DFT results

GeSe$_{2}$ in I$\bar{4}$2d, No. 122, +1.5% strain applied along the [001] axis | GGA-PBEsol | frequency of the lowest Γ-point optical mode (negative values denote imaginary frequencies): 40.79 cm-1
iron niobium oxide FeNbO$_{4}$ in Cmmm, No. 65, spin polarisation off | LDA | volume per atom: 9.9 Å3/atom [lab value: FeNbO4 (P2/c): volume 10.82 Å³/atom (diffraction)]
WV$_{3}$SeTe$_{7}$ in Pm, No. 6 | rev-vdW-DF2 | volume per atom: 23.9 Å3/atom
intermetallic CaMg$_{4}$Ta in P$\bar{6}$m2, No. 187 | GGA-PBE | ρ: 3.619 g/cm³ | average nearest-neighbor distance: 2.914 Å | a-axis lattice constant: 5.852 Å | cell parameter along the c axis: 9.849 Å | Ta-site bond length averaged over the 16 nearest neighbours: 3.483 Å